Simulation summary

Crystal & Space group & Case & Functional & Remark & Result & measured \\
\hline
S2 Se2 Ta1 W1 & - & ultrathin sheet, uniaxial ΔL/L$_{0}$ = +0.8% along the in-plane direction orthogonal to a shortest lattice vector & GGA-PBEsol & - & transverse in-plane strain ε$_{trans}$ -0.186 % & - \\
C1 Ge8 Si7 & Cm, no. 8 & ε_[001] = -2.4%, uniaxial & GGA-PBE & - & electronic density of states near the Fermi level (within about 0.4 eV) 0.078 states/eV per atom & - \\
Hf1 S1 Se1 & - & ultrathin sheet, ε = +1.6% along the shortest lattice translation, zero transverse strain & DFT-LDA & without LO-TO splitting & maximum zone-center phonon frequency (no LO-TO splitting) 310 1/cm & - \\
Sc1 Ta1 & P4/mmm, no. 123 & - & MACE-MPA-0 (machine-learned potential) & - & lowest zone-center optical phonon frequency (negative if imaginary) -31.30 1/cm & - \\
Ge2 Ti1 Zr1 & Cmmm, no. 65 & - & PET-OMAD-S (machine-learned potential) & - & formation energy from the elements -0.59 eV atom⁻¹ & - \\
As1 Ga3 P1 Sb1 & Imm2, no. 44 & - & DFT-LDA & - & lattice parameter a 4.022 Å; cell length b 4.023 Å; cell parameter along the c axis 17.02 Å; D$_{calc}$ 5.269 g/cm^3; average distance from each atom to its closest neighbor 2.433 Å & - \\
Hf1 Li2 Pb1 Se4 & Pmm2, no. 25 & - & GGA-PBE & - & volume per atom 24.5 Å³ per atom & - \\
Sb1 Sc1 Se1 Te2 & R3m, no. 160 & - & LDA (VWN) & doubtful & electronic density of states near the Fermi level (within about 0.2 eV) 0.023 states/eV per atom & - \\
c-BP & - & - & GGA-PBE & - & G$_{Hill}$ 162.4 GPa; Young's modulus (Voigt–Reuss–Hill average) 364.5 GPa; elastic tensor component C$_{11}$ 338.6 GPa; elastic tensor component C$_{12}$ 71.95 GPa; elastic tensor component C$_{44}$ 185.3 GPa & shear modulus 136 GPa, Young's modulus 324 GPa, C11 315 GPa (293 K), C12 83 GPa (single crystal, picosecond interferometry at room temperature), C44 160 GPa (293 K) \\
Li1 O6 Rb1 Ta2 & R32, no. 155 & using the KLiTa$_{2}$O$_{6}$ cell parameters & GGA-PBEsol & - & calculated bandgap 2.41 eV & - \\
La2 Nb1 Sc1 & Pmm2, no. 25 & - & LAK & doubtful: it includes the strain energy of another functional's geometry & formation energy from the elements 0.59 eV atom⁻¹ & - \\
Fe1 Ge4 Mn1 & I422, no. 97 & (100) biaxial strain, ε = -1% & SevenNet-l3i5 (machine-learned potential) & - & strain energy per atom 1.543 meV/atom; direction-averaged in-plane stress σ$_{ip}$ (positive for tension) -1.719 GPa & - \\
Al1 B1 N2 & P3m1, no. 156 & (0001) biaxial strain, ε = -2.4% & GGA-PBEsol & - & calculated bandgap 3.62 eV & - \\
Mo1 Se1 Te1 & - & ultrathin sheet, uniaxial Δa/a$_{0}$ = -1.5%, with a the shortest lattice vector & GGA-PBE & - & average distance from each atom to its closest neighbor 2.603 Å; out-of-plane distance between the outermost atoms 3.493 Å; shortest Se–neighbor distance in the first coordination shell 2.548 Å; longest Se bond length in the first coordination shell 2.560 Å; transverse in-plane strain ε$_{trans}$ 0.320 % & - \\
Mo2 S3 Se1 & - & ultrathin sheet & GFN1-xTB (tight binding) & - & calculated minimum direct band gap 1.397 eV & - \\
Ge5 Si2 Sn1 & R3m, no. 160 & - & DFT-LDA & - & volume per atom 22.5 Å³ per atom & - \\
Cd5 S1 Se7 Zn3 & R3m, no. 160 & - & GGA-PBEsol & - & calculated bandgap 0.51 eV & - \\
BaSrTi2O6 & Pmm2 & - & BLYP & - & calculated minimum direct band gap 2.318 eV & BaSrTi2O6 (alloy, Pm-3m): smallest direct gap 3.96 eV (film, optical transmittance) \\
15R-ZnS & - & +2.25% [11$\bar{2}$0]/[1$\bar{1}$00] shear strain & PET-OMat-S+D3(BJ) (machine-learned potential) & - & strain energy per atom 0.966 meV/atom; stress in shear 0.726 GPa & - \\
Al1 In1 N4 Sc2 & P2/m, no. 10 & - & revTPSS & doubtful & reciprocal of the direction-averaged inverse hole effective mass 0.446 m_0 & - \\
GdLaNi4 & F-43m & on the lattice of GdLaPt4 & GGA-PBEsol & - & calculated bandgap 0.00 eV & - \\
In2 N3 Y1 & Immm, no. 71 & (001) biaxial strain, ε = +0.8% & GGA-PBE & - & strain energy per atom 1.551 meV/atom; direction-averaged in-plane stress σ$_{ip}$ (positive for tension) 2.621 GPa & - \\
Ba2ZrTiO6 & P4/mmm & -1.6% biaxial strain in the (110) plane & SevenNet-0+D3(BJ) (machine-learned potential) & - & volume per atom 13.7 Å³ per atom & - \\
F5 Fe1 Hg1 & C2/c, no. 15 & - & PBE+U & - & volume per atom 15.7 Å³ per atom & - \\
In1 O3 Sc1 & C2/m, no. 12 & - & GGA-PBEsol & - & formation energy from the elements -2.58 eV atom⁻¹ & - \\
rhombohedral Sb & - & P = 3 GPa & GGA-PBE & doubtful & electronic density of states near the Fermi level (within about 0.2 eV) 0.142 states/eV per atom & - \\
N1 P1 Y2 & R$\bar{3}$m, no. 166 & ε_[1$\bar{1}$00] = +1.6%, uniaxial & PET-OMAD-S (machine-learned potential) & - & volume per atom 18.0 Å³ per atom & - \\
Ba2 O6 Sn1 Ti1 & Pmm2, no. 25 & (001) biaxial strain, ε = +2% & GGA-PBE & - & strain energy per atom 8.787 meV/atom; direction-averaged in-plane stress σ$_{ip}$ (positive for tension) 5.094 GPa & - \\
paraelectric LiNbO3 & R-3c & at 6 GPa & GGA-PBEsol & - & calculated bandgap 2.65 eV & LiNbO3 (R3c): optical gap 3.72 eV (single crystal, undoped) \\
Hg5 S1 Te4 & R3m, no. 160 & - & GGA-PBEsol & - & volume per atom 32.7 Å³ per atom & - \\
C2 Si1 Ta1 & P6$_{3}$mc, no. 186 & P = 3 GPa & GGA-PBE & - & volume per atom 12.2 Å³ per atom & - \\
In2 Se1 Te1 & - & ultrathin sheet & HSE06@PBE & doubtful & ionisation energy 5.76 eV & - \\